* tetragonal Pt₂CuIn (P4/mmm): r²SCAN ΔHf -0.36 eV atom⁻¹
* monoclinic Cs₂SrSb₂O₇ (C2/c): r²SCAN ΔHf -1.89 eV atom⁻¹
* orthorhombic potassium niobate (Pnma): r²SCAN ΔHf -2.77 eV atom⁻¹; vs observed: KNbO3 (orthorhombic perovskite, Amm2): formation enthalpy = -1336 kJ/mol, or -2.769 eV/atom (powder, 298 K, oxide melt solution calorimetry with thermochemical cycle)
* rhombohedral magnesium indium selenide (R3̄m): r²SCAN ΔHf -0.93 eV atom⁻¹